With DSH, we obtain for calcium tin oxide (R$\bar{3}$, No. 148) a calculated largest spacing between adjacent energy levels near the Fermi level of 6.299 eV and a calculated HOMO-LUMO gap of 6.299 eV. In the lab, it shows a band gap of 4.4 eV (powder, optical absorption).
Calculations on Si-site Ge ($\mathrm{Ge_{Si}}$) (site 2 of 4) in C$_{5}$Si$_{4}$W (P3m1, No. 156) (1 of 16 replaced) with mBEEF (remark: doubtful: it includes the strain energy of another functional's geometry) yield a substitution energy E$_{sub}$ of 1.40 eV.
With LAK, we obtain for Ba$_{2}$MgSi$_{2}$Sr (Pmc2$_{1}$, No. 26) a hole effective mass (harmonic mean over directions) of 0.531 mₑ.
With BEEF-vdW, we obtain for As$_{2}$Ba$_{3}$Sb (P$\bar{6}$2m, No. 189) a ΔH$_{f}$ of -1.07 eV/atom.
Calculations on neutral Ar at an interstitial site ($\mathrm{Ar_{i}}$) in FeGe$_{3}$Ir$_{4}$La$_{2}$ (P$\bar{4}$m2, No. 115) (calculated in a cell of 30 atoms) with r2SCAN (remark: not the ground state) yield a largest host-atom relaxation distance of 1.945 Å.
Calculations on Mo$_{2}$Si$_{6}$Ta(110) (C2/m, No. 12) (8.5 Å thick layer) with LDA yield a calculated bandgap of 0.00 eV.
With r2SCAN, we obtain for the (110) surface of Hf2PdAu3 (P4mm) (7.4 Å film) a mean NN distance of 2.799 Å, a film thickness t from the outermost nuclear positions of 5.063 Å and a smallest interatomic separation of 2.695 Å.
With HISS, we obtain for the (110) surface of MgHfNi2Bi2 (I-42d) (6.5 Å film) (remark: doubtful: it includes the strain energy of another functional's geometry) a surface energy per unit area of 1.32 J m-2.
Calculations on AlLaO$_{6}$W(11$\bar{2}$0) (P312, No. 149) (10.1 Å thick layer) with r2SCAN yield an ionization potential (IP) of 7.26 eV.
Calculations on Be-site Ni ($\mathrm{Ni_{Be}}$) in wurtzite beryllia (1 of 36 replaced) with DD-r2SCANH yield a M$_{tot}$ per cell of 2 μ_B and a largest single-site spin moment (m$_{max}$) of 1.751 μ_B.
With r2SCAN, we obtain for the (001) surface of MoGaO3 (C2/c) (7.8 Å film) (remark: not the ground state; doubtful) a surface energy per unit area of 1.10 J m-2.
With r2SCAN, we obtain for Hf$_{2}$MnN$_{12}$Nb$_{2}$Ti$_{7}$ (Imma, No. 74) (far configuration) a minimum Mn–Mn separation of 5.521 Å.
Calculations on AuBiMgTe$_{3}$(100) (P2$_{1}$/m, No. 11) (8.4 Å thick layer) with HSE12s (remark: doubtful: it includes the strain energy of another functional's geometry) yield a surface energy per unit area of 0.05 J m-2.
With HSE06, we obtain for the (11-20) surface of RbLiHgF6 (P312) (5.4 Å film) a conduction band minimum below the vacuum level of 7.20 eV.
With r2SCAN, we obtain for S-site B ($\mathrm{B_{S}}$) in NiAs-type titanium(II) sulfide (1 of 18 replaced) a D(E) averaged from about 0.4 eV below to about 0.4 eV above E$_{F}$ of 0.652 states/eV per atom.
With PBEsol, we obtain for a neutral Nb-on-Pb antisite in Pb2HfNbO6 (I4mm) (30-atom cell, from the pure elements) an E$_{form}$ of 0.64 eV.
Calculations on Si substituting for C (site 2 of 2) in Zr5C4N (C2/m) (1 in 12) with MACE-MPA-0 (machine-learned potential) yield a substitution energy E$_{sub}$ of 2.77 eV.
With LDA, we obtain for AgS$_{6}$Ti$_{3}$(11$\bar{2}$0) (R$\bar{3}$, No. 148) (11.7 Å thick layer) (remark: doubtful: it includes the strain energy of another functional's geometry) a surface energy per unit area of 0.70 J m-2.
Calculations on CuPd$_{2}$V(110) (P4/mmm, No. 123) (9.6 Å thick layer) with HSE06 (remark: doubtful: it includes the strain energy of another functional's geometry) yield a surface energy per unit area of 1.68 J m-2.
With LAK, we obtain for YRuSn3 (I4mm) a D(E) averaged from about 0.4 eV below to about 0.4 eV above E$_{F}$ of 0.380 states/eV per atom.
With PBEsol+SOC, we obtain for Cu$_{2}$P$_{2}$U(11$\bar{2}$0) (P$\bar{3}$m1, No. 164) (5.8 Å thick layer) (remark: doubtful: the reference from which the result counts may be unsound) a surface energy per unit area of 1.33 J m-2.
Calculations on a neutral Mo vacancy in MoPt2 (Cmcm) (36-atom cell) with r2SCAN+rVV10 yield a D(E) averaged from about 0.4 eV below to about 0.4 eV above E$_{F}$ of 0.619 states/eV per atom.
Calculations on the (11-20) surface of Hg3Zn2Te5 (R3m) (9.0 Å film) with r2SCAN yield an ionization potential (IP) of 5.28 eV.
Calculations on a neutral As vacancy defect ($\mathrm{Vac_{As}}$) (site 4 of 4) in Al$_{5}$As$_{4}$Sb (Cm, No. 8) (calculated in a cell of 50 atoms) with r2SCAN yield a calculated largest spacing between adjacent energy levels near the Fermi level of 0.500 eV and a calculated HOMO-LUMO gap of 0.500 eV.